First-principles data

When lithium silver chromium oxide (LiAgCrO4) (#82) (constrained to the LiAgMoO4 lattice) is calculated with HSE06, the computed energy gap is 2.98 eV.
We ran r²SCANh on K2SnSeTe (#11) (+0.75% strain applied along the [010] axis) and found that its computed energy gap is 1.43 eV.
When corundum-type Mg4Ta2O9 (+2% biaxial strain in (11-20), no Poisson relaxation) is calculated with PBEsol, the computed energy gap is 4.22 eV.
When Na2RuBr6 (R-3) (on the lattice of Ag2RuBr6) is calculated with revTPSS, the computed energy gap is 0.00 eV.
When Ca2ZnO3 (P-3m1) is calculated with GW (G0W0 from r²SCAN), the computed energy gap is 5.12 eV.
We ran vdW-DF2 on TiPt2S2Se4 (#156) (constrained to the HfPt2S2Se4 lattice) and found that its computed energy gap is 0.15 eV.
When strontium rhodium platinum silicide (Sr2RhPtSi2) (#115) is calculated with HSE06, the computed energy gap is 0.00 eV.
When Sn3SSe2Te3 (P3m1) is calculated with rMS-RPBEl, the computed energy gap is 0.00 eV.
When titanium platinum nickel germanide (Ti5Pt3Ni2Ge5) (#5) (at a pressure of 15 GPa) is calculated with GW (G0W0 from r²SCAN), the computed energy gap is 1.10 eV.
When lead mercury selenide (Pb5HgSe6) (#12) is calculated with HSE06, the computed energy gap is 0.68 eV.
We ran HSE06+D3(BJ) on C18H18Cl2N2O2 (#2) (-3% biaxial strain parallel to (010)) and found that its computed energy gap is 3.77 eV.
When MoMnIr2 intermetallic (#123) is calculated with PBEsol+SOC, the computed energy gap is 0.00 eV.
We ran LDA on Ga (#166) and found that its computed energy gap is 0.00 eV. When Ga (Cmce) is measured, the band gap is 0 eV (a metal, no gap).
We ran PBEsol on Mg5Zr4 (I4/mmm) (-1% biaxial strain in the (110) plane) and found that its computed energy gap is 0.00 eV.
When Ge4SeTe3 (Pm) is calculated with HSE12s, the computed energy gap is 0.45 eV.
When SrCaMg2Cu4 intermetallic (#123) (+1% strain applied along the [100] axis) is calculated with r²SCAN, the computed energy gap is 0.00 eV.